## Ni$_{2}$Pd (#164)
EAM (force field) results
volume: 12.5 Å³ per atom

## GeSi$_{5}$N$_{8}$ (#6), (001) in-plane biaxial strain of -0.8%
PET-OMat-S (machine-learned potential) results
volume: 10.8 Å³ per atom

## B3Sb2As (Imm2), +0.75% biaxial strain in the (001) plane
PBEsol results
volume: 16.6 Å³ per atom

## Ti3AlSi (Pm-3m)
MACE-MPA-0 (machine-learned potential) results
volume: 19.0 Å³ per atom

## IrWO$_{5}$ (#38), +2% axial strain in the [010] direction
PET-MAD-S 1.6 (machine-learned potential) results
volume: 13.2 Å³ per atom

## bcc metallic silver
EAM (force field) results
volume: 17.7 Å³ per atom
expt.: Ag (Fm-3m): volume 16.87 Å³/atom (diffraction)

## AlPS4 (I-4)
PET-OMAD-S (machine-learned potential) results
volume: 22.0 Å³ per atom
expt.: AlPS4 (P222): volume 23.99 Å³/atom (diffraction)

## InGaAlP3 (C222)
GFN1-xTB (tight binding) results
volume: 23.1 Å³ per atom

## Fe$_{4}$Co$_{3}$Ni (#25), (010) in-plane biaxial strain of +1%
EAM (force field) results
volume: 11.5 Å³ per atom

## GaAl$_{3}$N$_{4}$ (#1), ordering with Cm symmetry, 42% of pairs unlike
PBEsol results
volume: 10.7 Å³ per atom

## Sc$_{5}$InAlN$_{7}$ (#8), (001) in-plane biaxial strain of -1.6%
PET-OMat-S (machine-learned potential) results
volume: 11.1 Å³ per atom

## CoPt$_{2}$NiSi$_{2}$ (#160), under 5 GPa pressure
SevenNet-0 (machine-learned potential) results
remark: doubtful: it relaxed to a cell whose proportions differ from the given one's by over 8%
volume: 13.5 Å³ per atom

## CdGeSb2Te5 (P3m1), -1.5% biaxial strain in the (0001) plane
rev-vdW-DF2 results
volume: 29.9 Å³ per atom

## Ag2ZnGeS4 (I-4), +1.5% biaxial strain in the (001) plane
PET-OMat-S (machine-learned potential) results
volume: 22.2 Å³ per atom

## In$_{3}$GaTe$_{2}$Se$_{2}$ (#156), -1% axial strain in the [1$\bar{1}$00] direction
PBE+D3(BJ) results
volume: 30.6 Å³ per atom

## HfZr$_{2}$Ti$_{3}$N$_{6}$ (#156)
PBE results
volume: 10.8 Å³ per atom

## spinel zinc thiochromite (#227)
CHGNet 0.3.0 (machine-learned potential) results
volume: 18.0 Å³ per atom
expt.: volume 17.78 Å³/atom (diffraction)

## Sr$_{2}$TiVO$_{6}$ (#123), (100) in-plane biaxial strain of -0.8%
PBE results
volume: 11.8 Å³ per atom

## hexagonal Mg$_{2}$Ni, (11$\bar{2}$0) in-plane biaxial strain of +1%
MACE-MPA-0 (machine-learned potential) results
volume: 17.5 Å³ per atom
expt.: unstrained Mg2Ni (P6222): volume 17.17 Å³/atom (diffraction)

## ThAl (#63)
AM05 results
volume: 25.9 Å³ per atom

## NbWMo (P3m1)
PBEsol results
volume: 16.1 Å³ per atom

## LaErPAs (R3m)
PBE results
volume: 26.1 Å³ per atom

## FeSe (P63/mmc)
PBEsol results
volume: 14.8 Å³ per atom
expt.: volume 17.02 Å³/atom (diffraction)

## B2 MgLu (#221)
PBE results
volume: 25.6 Å³ per atom
expt.: volume 25.89 Å³/atom (diffraction)

## alpha-elemental iron, -3.6% axial strain in the [001] direction
CHGNet 0.3.0 (machine-learned potential) results
volume: 11.5 Å³ per atom
expt.: unstrained Fe (Im-3m): volume 11.64 Å³/atom (10 K, diffraction)

## PtSi (P213)
PET-MAD-S 1.6 (machine-learned potential) results
volume: 14.9 Å³ per atom
expt.: PtSi (Pnma): volume 14.79 Å³/atom (diffraction)

## cinnabar-phase cadmium(II) telluride, (10$\bar{1}$0) in-plane biaxial strain of -3%
CHGNet 0.3.0 (machine-learned potential) results
volume: 32.0 Å³ per atom
expt.: unstrained CdTe (F-43m): volume 34.01 Å³/atom (diffraction)

## ScLaSi2O7 (C2)
PBEsol results
volume: 12.7 Å³ per atom

## GeSi$_{7}$ (#35), under 3 GPa pressure
PBE results
volume: 21.3 Å³ per atom

## hexagonal WO3 (P6/mmm), at 6 GPa
LDA results
volume: 14.3 Å³ per atom
expt.: WO3 (P6/mmm) at ambient pressure: volume 14.99 Å³/atom (diffraction)

## AlGa$_{3}$N$_{4}$ (#25)
PBE+D3(BJ) results
volume: 15.2 Å³ per atom

## PbGe$_{3}$ (#115)
PBEsol results
volume: 27.0 Å³ per atom